DFT results

[HSEsol] B2NAs (P-4m2, tetragonal), -0.5% axial strain in the [001] direction: calculated bandgap = 0.64 eV
[GW (G0W0@PBEsol)] cubic ZrBaO3, biaxial ε∥ = -2%, (111) plane: calculated bandgap = 4.60 eV; vs lab value: unstrained ZrBaO3 (perovskite, Pm-3m): band gap 5.0 eV (powder, optical spectroscopy)
[rVV10] Mo2SeTe3 (P3m1), -2% uniaxial strain along [0001]: calculated bandgap = 0.41 eV
[r2SCAN] LiMoTa2 (Fm-3m, cubic), constrained to the Ta2MoZn lattice: calculated bandgap = 0.00 eV
[HSE06@PBE] K2Se (P63/mmc, hexagonal), under 0.5 GPa: calculated bandgap = 2.54 eV
[GW (G0W0@PBE)] SnPbO3 (P4mm, tetragonal), constrained to the PbTiO3 lattice: calculated bandgap = 3.56 eV; vs lab value: unstrained SnPbO3 (Fd-3m): band gap 2.8 eV (powder, UV-vis diffuse reflectance)
[HSE06@PBE] KTaO3 (Pm-3m): calculated bandgap = 3.96 eV; vs lab value: band gap 3.5 eV (n-type)
[PBEsol] TaV (R-3m, rhombohedral): calculated bandgap = 0.00 eV